According to r²SCAN, tetragonal Ba4GeP in P4/mmm (+5.4% shear, axes [110] and [001]) (remark: without LO-TO splitting) has a top optical phonon of 189 cm-1.
According to HSE12s, beta-elemental tin (uniaxial [100] strain of -3.6%) has a lowest optical phonon at the zone centre (negative if imaginary) of 48.27 cm⁻¹.
According to PBEsol, tetragonal MgSn2S3 in I4/mmm has an elastic constant C11 of 101.0 GPa, an elastic constant C12 of 53.75 GPa, an elastic constant C13 of 20.71 GPa, an elastic constant C33 of 88.64 GPa and an elastic constant C44 of -15.72 GPa.
According to r²SCAN, monoclinic BaMgPO4F in C2/c (remark: doubtful) has a hole mass (harmonic mean over directions) of 2.282 m_e.
According to PBEsol, AlSe in Fm-3m has an energy of formation of -0.45 eV/atom.
At the r²SCAN level, orthorhombic AlB2N3 in Imm2 (pressurized to 2 GPa) (remark: without LO-TO splitting) shows a top optical phonon of 963 cm-1.
At the r²SCAN level, tetragonal AlLa2Y in I-4m2 (remark: doubtful: the average over energy may be far from the value at the Fermi level itself, and can even change the other way) shows a density of states within about 0.2 eV of the Fermi level of 1.305 states/eV per atom.
According to PBEsol, monoclinic ordered PtGeTe0.5S0.5 in P21 (remark: doubtful) has a mean electronic relative permittivity of 25.50 and a long-wavelength refractive index (mean over directions) of 5.050.
At the BEEF-vdW level, orthorhombic Pb3Si5 in Pmm2 shows a density of states within about 0.4 eV of the Fermi level of 0.296 states/eV per atom.
According to SevenNet-0 (machine-learned potential), tetragonal ordered Pt4NiZn0.5Hg0.5 in I4/mmm has a volume of 15.3 Å³/atom.
According to r2SCAN0, Ba3OS2 in P-3m1 has a calculated band gap of 3.98 eV.
At the HSE06 level, AuGa2 in Ibam shows a volume of 18.0 Å³/atom. In experiments on AuGa2 (Fm-3m), the volume is 18.57 Å³/atom (diffraction).